{"formula": "Zr2TaMoC4", "sg": "P1", "case": "Ti substituting for Ta, 1 in 4", "xc": "MS0", "remark": "doubtful: it includes the strain energy of another functional's geometry", "substitution energy [eV]": -0.74}
{"formula": "Co6SiGe2", "sg": "P-62m", "xc": "r²SCAN", "density of states within about 0.4 eV of the Fermi level [states/eV per atom]": 0.841, "spin polarisation near the Fermi level [%]": -70.03, "largest spin moment on one atom [μB]": 1.395}
{"formula": "Ta3V3Rh2", "sg": "R32", "xc": "rMS-RPBEl", "density of states within about 0.2 eV of the Fermi level [states/eV per atom]": 0.681}
{"formula": "Bi2Se2Te", "sg": "R3m", "case": "2D sheet, 1 layer", "xc": "LDA", "hole mass (harmonic mean over directions) [m_e]": 0.655}
{"formula": "HfAgGe2", "sg": "P4/nmm", "case": "Si substituting for Ge (next to 4 Ge and 4 Hf), 1 in 16", "xc": "r2SCAN+SOC", "density of states within about 0.4 eV of the Fermi level [states/eV per atom]": 0.379}
{"formula": "pentatungsten trisilicide (W5Si3)", "sg": "C2/c", "xc": "PBEsol", "density of states within about 0.4 eV of the Fermi level [states/eV per atom]": 0.588}
{"formula": "zirconium(IV) silicate (ZrSiO4)", "sg": "I41/amd", "experiment": "volume 10.86 Å³/atom (diffraction)", "xc": "PBEsol", "volume [Å³ per atom]": 10.9}
{"formula": "WMoSeTe3", "case": "2D sheet", "xc": "r²SCAN", "lattice constant a [Å]": 3.495, "lattice constant b [Å]": 6.056, "height between the outermost atoms [Å]": 3.663}
{"formula": "SrPtCuZn", "sg": "R3m", "case": "neutral Sr self-interstitial, 32-atom cell", "xc": "PBEsol", "density of states within about 0.4 eV of the Fermi level [states/eV per atom]": 0.397}
{"formula": "HfTi2Se6", "sg": "P-31m", "case": "2D sheet, 1 layer", "xc": "GAM", "density of states within about 0.2 eV of the Fermi level [states/eV per atom]": 0.290}
{"formula": "MgScIr4Ga2", "sg": "P4/mmm", "case": "neutral Ga on the Mg site, 32-atom cell, from the pure elements", "xc": "LDA", "remark": "doubtful: it includes the strain energy of another functional's geometry", "formation energy [eV]": -0.29}
{"formula": "TiPtS3Se", "sg": "Cm", "xc": "r2SCAN+D3(BJ)", "volume [Å³ per atom]": 19.7}